First-principles data

Q: What does rigid-ion Morse (force field) give for ordered Mg0.75Zn0.25O (space group Pm-3m, cubic)?
A: The atomic volume is 9.4 Å3/atom.

Task: estimate the DFT-r2SCAN result for TaW3GeSi7 (space group Cm) (+4.5% uniaxial strain along [010]).
Answer: atomic volume 14.2 Å3/atom

Task: estimate the PBE+D3(BJ) result for the gold gallium chloride AuGaCl4 (space group C2/m, monoclinic) (at the lattice parameters of AuAlCl4).
Answer: average nearest-neighbor distance ⟨dNN⟩ 2.433 angstrom and mean bond length between the Ga site and its 6 nearest neighbours 2.395 angstrom

Q: What does DFT-r2SCAN give for ordered Sc0.5Ga0.5N (space group P4/mmm, tetragonal) (at the lattice parameters of ScAlN2)?
A: The calculated smallest valence-to-conduction band gap at the same k-point is 0.962 eV.

Q: What does DFT-PBE give for ordered Sn0.25Ge0.25Si0.5O2 (space group P1, triclinic) (uniaxial strain ∥ [001]: +1.6%)?
A: The length of lattice vector a is 5.343 angstrom, the b-axis length is 5.552 angstrom, the c-axis lattice parameter is 7.444 angstrom, the density ρ is 2.918 g/cm^3, the average nearest-neighbor distance ⟨dNN⟩ is 1.682 angstrom and the minimum first-shell coordination distance d_min of Sn is 1.939 angstrom.

Task: estimate the DFT (LDA) result for L12 Ir3Zr (space group Pm-3m, cubic).
Answer: atomic volume 14.9 Å3/atom
When it is measured, the volume is 15.29 Å³/atom (diffraction).

Task: estimate the DFT-PBEsol result for Al3BN4 (space group P-43m, cubic) (biaxially strained by +2.4% in the (001) plane) (remark: without LO-TO splitting).
Answer: highest Γ-point phonon frequency 750 cm⁻¹

Q: What does DFT-PBEsol give for LiPd4CuAl2 intermetallic (space group R-3m, rhombohedral)?
A: The density ρ is 8.581 g/cm^3, the average nearest-neighbor distance ⟨dNN⟩ is 2.578 angstrom, the length of lattice vector a is 4.220 angstrom, the c-axis lattice parameter is 20.70 angstrom and the mean bond length between the Cu site and its 14 nearest neighbours is 2.759 angstrom.

Q: What does DFT-PBE give for ordered Zr0.5Ti0.5O2 (space group I-4m2, tetragonal) (uniaxial strain ∥ [001]: -3%)?
A: The wavenumber of the lowest-lying optical phonon at the Brillouin zone centre (negative if imaginary) is -190.6 cm⁻¹.

Q: What does RPBE give for NbO8Si2Y (space group I-4m2, tetragonal)?
A: The electron effective mass is 2.33 m_0.

Q: What does PBE+D3(BJ) give for CuAu-ordered Ga2AsSb (space group P-4m2) (+4.5% uniaxial strain along [001])?
A: The atomic volume is 26.6 Å3/atom.

Task: estimate the DFT-PBEsol result for Ge2NOP (space group Cc, monoclinic) (remark: doubtful).
Answer: hole effective mass (harmonic mean over directions) 1.528 m_0

Task: estimate the MACE-MPA-0 (machine-learned potential) result for Pt2CuAl intermetallic (space group P4/mmm, tetragonal).
Answer: atomic volume 14.1 Å3/atom

Q: What does DFT-PBEsol give for glaserite-type K1.5Na0.5SeO4 (+3% strain along the [1-100] axis, no transverse cell relaxation)?
A: The E(ε) − E(0) is 2.285 meV/atom and the σ (uniaxial, tension positive) is 1.453 GPa.

Q: What does DFT-PBEsol give for 27R-SiC (space group R3m) (-1% uniaxial strain along [1-100])?
A: The length of lattice vector a is 3.059 angstrom, the c-axis lattice parameter is 68.09 angstrom, the density ρ is 3.239 g/cm^3, the average nearest-neighbor distance ⟨dNN⟩ is 1.876 angstrom, the minimum first-shell coordination distance d_min of C is 1.875 angstrom and the longest C bond length in the first coordination shell is 1.894 angstrom.
As measured, unstrained SiC (27R, R3m) has a = 3.073, c = 67.86 Å and a density of 3.21 g/cm³.

Task: estimate the DFT-PBEsol result for K2NbO6Sb (space group Pmm2, orthorhombic) (biaxially strained by -2% in the (100) plane).
Answer: atomic volume 12.2 Å3/atom

Q: What does DFT-PBEsol give for Y3AlO6 (space group R3) (remark: without LO-TO splitting)?
A: The highest Γ-point phonon frequency is 641 cm⁻¹.

Q: What does DFT-PBE give for hafnium carbide (HfC) (space group Fm-3m, cubic) (at the lattice parameters of TaC)?
A: The average DOS within approximately ±0.2 eV of the Fermi level is 0.136 states/eV per atom.

Q: What does DFT-PBE give for spinel cobalt(II,III) oxide (remark: doubtful)?
A: The wavenumber of the lowest-lying optical phonon at the Brillouin zone centre (negative if imaginary) is 150.9 cm⁻¹.

Q: What does r2SCAN+D4 give for rhombohedral Bi2Se3 (space group R-3m)?
A: The atomic volume is 29.2 Å3/atom.
In the lab, it shows a volume of 28.38 Å³/atom (diffraction).

Task: estimate the WC result for the magnesium zinc oxide Mg2ZnO3 (space group P-3m1, trigonal) (biaxially strained by +0.5% in the (11-20) plane).
Answer: electron effective mass 0.31 m_0

Task: estimate the WC result for rhombohedral barium titanate.
Answer: atomic volume 12.8 Å3/atom
Experiment gives it a volume of 12.84 Å³/atom (diffraction).

Task: estimate the PET-OMAD-S (machine-learned potential) result for WP (space group P-6m2).
Answer: atomic volume 14.2 Å3/atom
In the lab, WP (Pnma) shows a volume of 14.39 Å³/atom (diffraction).

Q: What does PET-OMat-S (machine-learned potential) give for the scandium indium aluminum nitride Sc2InAl3N6 (space group Cm, monoclinic) (biaxially strained by -1.5% in the (001) plane)?
A: The E(ε) − E(0) is 5.825 meV/atom and the half-trace of the in-plane stress tensor (compression negative) is -6.109 GPa.